Computed values

- ordered Hf0.5Zr0.5O2 (#65): optB88-vdW (remark: doubtful: it includes the strain energy of another functional's geometry) ΔE relative to Pmmn 12.89 meV/atom
- Ti3Nb2CN4 (R3m), -2% uniaxial strain along [0001]: PBE DOS within ~0.2 eV of EF 0.387 states/eV per atom
- SrPbTi2O6 (#123): PBEsol volume 12.0 Å³/atom
- InGaAl2O6 (Cm): PBEsol reciprocal of the direction-averaged inverse hole effective mass 3.229 m₀
- Co4NbZrSi4 (#12): PBEsol volume 12.8 Å³/atom
- sodium hydroxide (#57), under biaxial strain of +1.5% in the (010) plane, other dimensions fixed: LDA (remark: doubtful: it relaxed to a cell whose proportions differ from the given one's by over 8%) theoretical minimum direct energy gap 3.673 eV
- MoPt2Si3 (Pmc21), -1.5% uniaxial strain along [001]: PBEsol volume 14.4 Å³/atom; vs experiment: unstrained MoPt2Si3 (Pmc21): volume 14.57 Å³/atom (293 K, diffraction)
- Hf2ZrTiN4Br4, 2D sheet, +0.75% equibiaxial in-plane strain: r2SCAN E(ε) − E(0) 1.425 meV/atom, average in-plane stress (tensile positive) 1.400 N/m
- Ga3P2Sb (#156): PET-OMAD-S+D3(BJ) (machine-learned potential) G_VRH 35.79 GPa, Young's modulus (Voigt–Reuss–Hill average) 91.87 GPa, second-order elastic constant C11 121.5 GPa, second-order elastic constant C12 47.71 GPa, second-order elastic constant C13 38.04 GPa, second-order elastic constant C33 146.4 GPa
- K2RbBiF6 (#225): LDA theoretical minimum direct energy gap 4.284 eV
- TaCoAl (#65), external pressure of 4.5 GPa: r2SCAN volume 13.7 Å³/atom
- h-scandium mononitride (#194): GW (G0W0 from PBE) theoretical band-gap energy 1.55 eV; vs experiment: ScN (rock salt, Fm-3m): band gap 1.2 eV (ARPES)
- BiSbSTe2, 2D sheet, -0.5% equibiaxial in-plane strain: PBE E_vac − E_VBM 5.16 eV
- MgSnAs2 (R3m): PBEsol volume 28.2 Å³/atom
- Na2TaNbO6 (#123): mBJ (remark: doubtful) me* 0.53 m₀
- RuCo2NiSi8 (#160), under biaxial strain of +0.75% in the (0001) plane: PET-OMat-S (machine-learned potential) E(ε) − E(0) 0.807 meV/atom, ⟨σ∥⟩ (tension positive) 1.229 GPa
- NbTiO4 (#7): r2SCAN theoretical band-gap energy 0.00 eV
- Mg3MnZn2O6 (P3m1), P3m1 order with 25% unlike pairs: PBEsol (remark: not the ground state) net spin moment 0.41 μ_B/atom
- FeCoNi (P3m1), +3% uniaxial strain along [0001], other dimensions held: PBE DOS within ~0.2 eV of EF 1.159 states/eV per atom, Fermi-surface average of vF 2.603 10⁵ m/s, spin polarisation in the vicinity of the Fermi level -71.12 %, largest local magnetic moment (spin contribution) 2.536 μ_B
- AlIn2Ga3N6 (#8), under uniaxial strain of +1.5% in the [100] direction, other dimensions fixed: LDA theoretical band-gap energy 1.11 eV
- In2AlAs3 (Pm): MACE-MPA-0 (machine-learned potential) wavenumber of the lowest-lying optical phonon at the Brillouin zone centre (negative if imaginary) 43.00 cm^-1
- RuTiCN (#186), lattice parameters set to RuCrCN values: LAK DOS within ~0.2 eV of EF 0.323 states/eV per atom
- HfTi2O6 (#21): PBE (remark: without LO-TO splitting) ω_max(Γ) 955 cm^-1
- PdTiMoSe6, 2D sheet: vdW-DF-cx DOS within ~0.2 eV of EF 0.208 states/eV per atom